Within DFT (LDA), CdSSeZn (space group #156) ([0001] axis strained by -3.6%, remaining dimensions unchanged) is found to have a calculated Eg (direct) of 1.290 eV. When Cd0.5Zn0.5S0.5Se0.5 (wurtzite, P63mc) is measured, the band gap is 2.43 eV (film, 300 K, optical transmission).

Within GFN1-xTB (tight binding), Ag2ClBr (space group Imma) (+2.4% biaxial strain in the (001) plane) is found to have a calculated Eg (direct) of 1.627 eV.

As2BiO10Sb (space group #2) (+1% (100) biaxial strain) was studied in DFT-PBE, where its calculated Eg (direct) equals 0.991 eV.

Within HSE06@PBE, Ge2SiN4 (space group Pm) (+1% uniaxial strain along [010]) is found to have a calculated Eg (direct) of 4.696 eV.

beta-Ge3N4 (space group P63/m) (-1.5% biaxial strain in the (0001) plane) was studied in DFT-PBEsol, where its calculated Eg (direct) equals 1.979 eV.

ordered Sn0.125Si0.375Ge0.5 (space group #25) was studied in DFT-HSE06, where its calculated Eg (direct) equals 0.844 eV.

Within DFT-r2SCAN, CdIn4As4S (space group R3m) (remark: doubtful: the gap is so narrow that the bands may be crossed or inverted) is found to have a calculated Eg (direct) of 0.135 eV.

Within DFT-r2SCAN, PtSe8Sn2Ti (space group #12) is found to have a calculated Eg (direct) of 0.333 eV.